{"compound": "BaLa2NiO5", "space_group": "Immm", "method": "r²SCAN+U", "average volume per atom [A^3/atom]": 15}
{"compound": "AlICl6", "space_group": "C2/m, no. 12", "method": "r²SCAN+D4", "density [g/cm³]": 2.45, "ΔE vs. competing phases [meV atom⁻¹]": 25, "expt.": "AlICl6 (monoclinic): density = 2.64 g/cm³ (single crystal, X-ray density, single-crystal X-ray diffraction)"}
{"compound": "Pd2SbTe", "space_group": "P-6m2, no. 187", "method": "the RPA on formation and cohesion (on PBEsol's orbitals)", "random-phase-approximation (RPA) formation energy [eV/atom]": -0.41, "RPA atomization energy per atom [eV/atom]": 3.39}
{"compound": "CsLiMnO3", "space_group": "Pmma, no. 51", "method": "r²SCAN+U", "formation energy [eV/atom]": -1.9}
{"compound": "ZnMnN2", "space_group": "P1, no. 1", "method": "r2SCAN meta-GGA", "formation energy [eV/atom]": -0.2}
{"compound": "argutite (GeO2)", "method": "DD-r²SCANH with spin-orbit coupling", "calculated E_gap [eV]": 5.1, "expt.": "optical gap = 5.35 eV (rutile, direct-allowed transition)"}
{"compound": "NaCuSe2", "space_group": "I-4m2, no. 119", "method": "HSE06 hybrid DFT", "formation energy [eV/atom]": -0.5}
{"compound": "RuBr2Cl6", "space_group": "P-1", "method": "r²SCAN+rVV10", "calculated E_gap [eV]": 0.7}
{"compound": "CrCmO3", "space_group": "R-3c, no. 167", "method": "r²SCAN+U", "site magnetic moment (max.) [Bohr magnetons]": 6.38, "magnetisation μ0M [T]": 0.00, "FM stabilisation energy against the most favourable competing order [meV per magnetic atom]": -49}
{"compound": "Cu3VO5Cl", "space_group": "Cm, no. 8", "method": "r2SCAN meta-GGA", "site magnetic moment (max.) [Bohr magnetons]": 0.65, "magnetisation μ0M [T]": 0.03, "magnitude of the spin polarisation of the Fermi-level density of states [%]": 54}
{"compound": "In2ZrI6", "space_group": "P21/c, no. 14", "method": "r²SCAN+rVV10", "net magnetization [μB/atom]": 0.0}
{"compound": "Hg2AuSe2F", "space_group": "C2, no. 5", "method": "r²SCAN+D4", "formation energy [eV/atom]": -0.5}
{"compound": "CuMnCrO4", "space_group": "Imma, no. 74", "method": "r2SCAN meta-GGA", "site magnetic moment (max.) [Bohr magnetons]": 2.69, "magnetisation μ0M [T]": 0.00, "FM stabilisation energy against the most favourable competing order [meV per magnetic atom]": -4}
{"compound": "Tl3BSe3", "space_group": "P21/m, no. 11", "method": "DD-RSH-CAM with spin-orbit coupling", "calculated difference between the lowest direct and fundamental band gaps (E_dir − Eg) in DD-RSH-CAM [eV]": 0.16}
{"compound": "Cs3CrF5", "space_group": "P4/mmm, no. 123", "method": "r²SCAN+U", "average volume per atom [A^3/atom]": 22}
{"compound": "KNbMnH6", "space_group": "C2/c, no. 15", "method": "r2SCAN meta-GGA", "site magnetic moment (max.) [Bohr magnetons]": 3.55, "magnetisation μ0M [T]": 0.00, "FM stabilisation energy against the most favourable competing order [meV per magnetic atom]": -155.7}
{"compound": "CuGeTeO6", "space_group": "Pc, no. 7", "method": "r2SCAN meta-GGA", "shear modulus [GPa]": 91, "E-modulus [GPa]": 237}
{"compound": "Ba2LaInSe5", "space_group": "Cmc21", "method": "r²SCAN+rVV10", "density [g/cm³]": 5.52, "ΔE vs. competing phases [meV atom⁻¹]": -1, "cohesive energy of the solid [eV/atom]": 4.71}
{"compound": "paraelectric hexagonal YMnO3", "space_group": "P63/mmc, no. 194", "method": "r2SCAN meta-GGA", "site magnetic moment (max.) [Bohr magnetons]": 3.14, "magnetisation μ0M [T]": 0.00, "expt.": "YMnO3 (P63cm): ordered moment = 3.09 μB (for Mn, at 1.5 K, by neutron diffraction, on a powder); YMnO3 (hexagonal, P63cm): saturation moment per atom = 0.04 μB (in a saturating field, average per Mn over oxygen-deficient strained film on Al2O3 with coexisting ferromagnetic and antiferromagnetic regions, SQUID magnetometry)"}
{"compound": "AlCrVO4", "space_group": "Imma", "method": "r²SCAN+U", "site magnetic moment (max.) [Bohr magnetons]": 2.38, "magnetisation μ0M [T]": 0.00, "FM stabilisation energy against the most favourable competing order [meV per magnetic atom]": -212}
{"compound": "KH2F2(BF4)", "space_group": "C2, no. 5", "method": "GGA-PBE", "formation energy [eV/atom]": -2.4}
{"compound": "LaMg2Pd", "space_group": "Cmcm, no. 63", "method": "GGA-PBE", "net magnetization [μB/atom]": 0.0}
{"compound": "Ba2Mg10Ge7", "space_group": "I4/mmm, no. 139", "method": "r2SCAN meta-GGA", "formation energy [eV/atom]": -0.5}
{"compound": "TbPd2CuIn2", "space_group": "P-3m1, no. 164", "method": "GGA-PBE", "bulk modulus B0 [GPa]": 95}